formula, symmetry, method, remark, formation enthalpy [eV/atom], experiment
Tl3ClBr2, Immm, SevenNet-l3i5 (machine-learned potential), -, -0.99, -
CdPb3Se3Te, R3m, PET-MAD-S 1.6 (machine-learned potential), -, -0.55, -
Ba2AuO2F, R-3m, optB86b-vdW, -, -2.49, -
V2CAsP, P2/m, r2SCAN+D3(BJ), -, -0.47, -
intermetallic TiRh2Sn, I4/mmm, DFT-PBEsol, -, -0.77, -
ordered Si3Mo0.5W0.5Co2, I4/mmm, revTPSS, doubtful: it includes the strain energy of another functional's geometry, -0.37, -
TaRhNiAu, I-4m2, MACE-MPA-0 (machine-learned potential), -, -0.32, -
ordered W0.5Mo2.5Al, P-4m2, SevenNet-0 (machine-learned potential), -, -0.25, -
Ga7P2As2Sb3, R3m, DFT (LDA), doubtful: it includes the strain energy of another functional's geometry, -0.20, -
YRhInGa4, P4/mmm, AM05+SOC, doubtful: it includes the strain energy of another functional's geometry, -0.59, -
M-YTaO4, C2/c, DFT (r2SCAN), -, -3.60, "formation enthalpy -2067 kJ/mol (powder, 298 K, oxide melt solution calorimetry)"
sodium magnesium hydride Na2MgH4, I4/mmm, hybrid DFT (HSE06), -, -0.22, -
intermetallic BaSrCuGa, R3m, DFT-PBEsol, -, -0.23, -
ordered Mg0.5Cd0.25Zn0.25O, Pmmm, r2SCAN+rVV10, -, -2.16, -
intermetallic Hf4ZnCu, P4/mmm, SevenNet-0 (machine-learned potential), -, -0.16, -
ordered In0.5Al0.5Se, C2/m, TPSS, doubtful: it includes the strain energy of another functional's geometry, -0.66, -
AgHg2BSe4, Pmn2_1, BEEF-vdW, -, -0.07, -
ordered TiS0.5Se1.25Te0.25, P3m1, DFT (r2SCAN), doubtful: it includes the strain energy of another functional's geometry, -1.29, -
intermetallic YAg4Ga, F-43m, revTPSS, doubtful: it includes the strain energy of another functional's geometry, -0.18, -
HfTiZn4Al2, P-6m2, DFT-PBEsol, -, -0.08, -
magnesium cadmium telluride Mg2Cd5Te7, Imm2, vdW-DF2, -, -0.59, -
RbKCsRhH6, P3m1, DFT (r2SCAN), -, -0.37, -
KRbCdSnCl6, R3, DFT (LDA), -, -1.59, -
YCo2Sn, Fm-3m, MACE-MPA-0 (machine-learned potential), -, -0.24, -